crystal, space group, case, expt., theory, remark, result
MoTaSe3Te, #156, -, -, DFT (PBE), -, average DOS within approximately ±0.2 eV of the Fermi level 0.458 states/eV per atom
Au4V, #87, +2.4% biaxial strain in the (110) plane, "unstrained Au4V (I4/m): ordered moment = 1 μB (for V, pulsed-field magnetization)", DFT (PBE), -, average DOS within approximately ±0.2 eV of the Fermi level 0.917 states/eV per atom; spin polarization ratio near the Fermi energy 63.88 %; maximum atom-resolved spin moment 1.956 Bohr magnetons; mean in-plane stress (negative in compression) 3.389 GPa
Ru3LaSi2, #191, +1.5% biaxial strain in the (0001) plane, -, DFT (PBEsol), -, average DOS within approximately ±0.2 eV of the Fermi level 0.840 states/eV per atom; strain energy 3.284 meV per atom
Ta2Mo3Co3, Amm2, at 5 GPa, -, DFT (PBE), -, average DOS within approximately ±0.2 eV of the Fermi level 1.238 states/eV per atom
Ni3PtGe2Si2, #6, -, -, DFT (PBEsol), -, average DOS within approximately ±0.2 eV of the Fermi level 0.295 states/eV per atom
NbZrN2, #187, -, -, optB88-vdW, -, average DOS within approximately ±0.2 eV of the Fermi level 0.389 states/eV per atom; average v_F 4.121 10⁵ m/s
PdCo2Fe3, #164, -, -, WC, -, average DOS within approximately ±0.2 eV of the Fermi level 1.067 states/eV per atom; spin polarization ratio near the Fermi energy -74.45 %; maximum atom-resolved spin moment 2.794 Bohr magnetons
rock salt silver monofluoride, #225, +1.5% biaxial strain in the (001) plane, -, DFT (PBE), doubtful, average DOS within approximately ±0.2 eV of the Fermi level 0.138 states/eV per atom